DFT results

With DFT-r2SCAN, we obtain for AgAl2O2(PO4) [C2/c, No. 15] a conduction-band density-of-states effective mass of 0.52 m_0, a conduction-band effective DOS at room temperature of 9.5e+18 cm^-3, a spacing of the two lowest CBs of 2.25 eV, a mh* of 7.8 m_0, a DOS effective mass m*_DOS (holes) of 7.2 m_0 and an effective density of states in the valence band at room temperature of 4.8e+20 cm^-3.

With DFT-r2SCAN, we obtain for Pd2GaAl8 [C2/m, No. 12] an Im ε_inter at ħω = 3 eV of 20 and an Im ε_inter at ħω = 5 eV of 4.6.

Calculations on BaCuZnGa2 [I-4m2] with DFT-r2SCAN yield a DOS(EF) of 0.60 per eV per atom.

Calculations on K2PdBrCl3 [Amm2, No. 38] with r2SCAN with spin–orbit coupling yield a spin-splitting energy ΔE (VB) of 0.00 meV and a spin splitting of the conduction band of 0.00 meV.

With DFT-r2SCAN, we obtain for Sc2PtAl [Pmm2] an aluminum electric field gradient (Vzz) of 0.83 ×10²¹ V/m², an EFG asymmetry parameter η at the Al site of 0.12, a magnitude of CQ(Al) of 2.96 MHz and a max. NQR freq. (Al) of 0.884 MHz.

Calculations on Ag2ZnSnCl6 [R3, No. 146] with r2SCAN with spin–orbit coupling yield a spin-splitting energy ΔE (VB) of 0.00 meV, a valence-band spin-splitting constant of 0.07 eV Å and a spin splitting of the conduction band of 1 meV.

Calculations on Cs2NaAmBr6 [Fm-3m, No. 225] with r2SCAN+rVV10 yield a total magnetic moment per atom of 0.60 μB/atom.

Calculations on Ba2PtSb2 [C2/m] with r2SCAN+rVV10 yield a Bader partial charge averaged over Ba sites of 1.30 e, a Bader partial charge averaged over Pt sites of -1.12 e and a Bader partial charge averaged over Sb sites of -0.74 e.

Calculations on KNbS4 [C2/c, No. 15] with r2SCAN+rVV10 yield a pressure coefficient of the band gap dE_g/dP of -124 meV/GPa, a calculated bandgap volume deformation potential αV of 1.42 eV and an incompressibility K of 11.4 GPa.

Calculations on SrRuO3 [Cm, No. 8] with DFT-r2SCAN yield a mean atomic volume of 12.8 Å³ per atom. As measured, SrRuO3 (Pnma) has a volume of 12.08 Å³/atom (diffraction).

With DFT-r2SCAN, we obtain for Sr2CaLaIr [P4/mmm, No. 123] a minimum lanthanum–iridium bond distance d_min of 2.75 Å, a minimum strontium–iridium bond distance d_min of 3.03 Å and a minimum strontium–calcium bond distance d_min of 4.10 Å.

Calculations on MnPd3Sb [P4/mmm] with DFT-r2SCAN yield a manganese 3d occupation number per atom of 5.5, a mean energy of the filled manganese 3d states measured from the Fermi level of -3.29 eV, a palladium 4d occupation number per atom of 9.4, a mean energy of the filled palladium 4d states measured from the Fermi level of -3.13 eV, an antimony 5s occupation number per atom of 1.6 and a mean energy of the filled antimony 5s states measured from the Fermi level of -10.23 eV.

With DFT-r2SCAN, we obtain for NbV4Mn5 [P4/mmm, No. 123] (remark: metallic, and in good metals electrons carry most of the heat) a bulk/shear modulus ratio of 1.32, a longitudinal acoustic velocity of 5.51 km/s, a transverse sound velocity of 3.39 km/s, a Debye sound velocity vD of 3.74 km/s, a Debye temperature of 465 K and a minimum lattice thermal conductivity κ_min of 1.2 W/mK.

With r2SCAN+rVV10, we obtain for CsTl5Bi2 [Immm, No. 71] a volume-normalised absorption cross-section of a small spherical particle in water over 400–700 nm of 12 μm²/μm³ and a volume-normalised absorption cross-section of a small spherical particle in water over 700–1350 nm of 4.8 μm²/μm³.

With DFT-r2SCAN, we obtain for TaNi14Al [P4/mmm, No. 123] a μ0M of 0.43 T and a P(EF) of -77 %.

Calculations on Cs3BiPu2Te6 [C2/m, No. 12] with r2SCAN+rVV10 yield a total magnetic moment per atom of 0.00 μB/atom.

Calculations on Cs2VBr2Cl4 [I4/mmm] with r2SCAN+U+rVV10 yield an effective density of states in the valence band at room temperature of 9.5e+19 cm^-3, a VB1–VB2 splitting in the spin channel of the VBM of 0.03 eV and a separation of the valence-band edges of the two spin channels of 0.09 eV.

With r2SCAN+U+rVV10, we obtain for CsMgCrCl6 [P312] a mean Bader atomic volume of cesium of 38.4 Å³, a mean Bader atomic volume of magnesium of 5.4 Å³, a mean Bader atomic volume of chromium of 9.1 Å³ and a mean Bader atomic volume of chlorine of 30.8 Å³.

With r2SCAN+rVV10, we obtain for Ba2RhCuSb2 [P-6m2, No. 187] a plasma frequency ωp of 3.68 eV, a root-mean-square Fermi velocity of 4.86 ×10⁵ m/s, a bulk resistivity × electron mean free path of 19.7 ×10⁻¹⁶ Ω m², a lowest free-carrier plasma energy of 0.45 eV, a largest principal plasma frequency of 4.49 eV and a best-axis ρλ of 13.3 ×10⁻¹⁶ Ω m².

Calculations on Ba8AgZn2 [C2/m, No. 12] with DFT-r2SCAN yield a (ρλ)_max (worst transport axis) of 50.4 ×10⁻¹⁶ Ω m² and a degree of transport spin polarisation of -5 %.

With DFT-r2SCAN, we obtain for Ti2WFe [P4/mmm] a (ρλ)_max (worst transport axis) of 25.1 ×10⁻¹⁶ Ω m².

With r2SCAN+rVV10 shifted to the HSE06 gap, we obtain for InAsSe3S [P1, No. 1] a refractive index at 589 nm in a direction 43° from the b axis of 2.86, a refractive index for 589 nm light polarised at an angle of 33° to the a-axis of 2.98 and a 589 nm refractive index for polarization 56° off the c-axis of 3.14.

Calculations on La3CdAlS7 [P6_3, No. 173] with DFT-r2SCAN yield a conduction-band density-of-states effective mass of 2.0 m_0, a conduction-band effective DOS at room temperature of 6.9e+19 cm^-3, a spacing of the two lowest CBs of 0.20 eV, a mh* of 2.4 m_0, a DOS effective mass m*_DOS (holes) of 4.0 m_0 and an effective density of states in the valence band at room temperature of 2e+20 cm^-3.

Calculations on La5Ti4O15 [P2_1/c, No. 14] with DFT-HSE06 yield a maximum absolute site-projected moment within Ti spheres of 0.32 Bohr magnetons.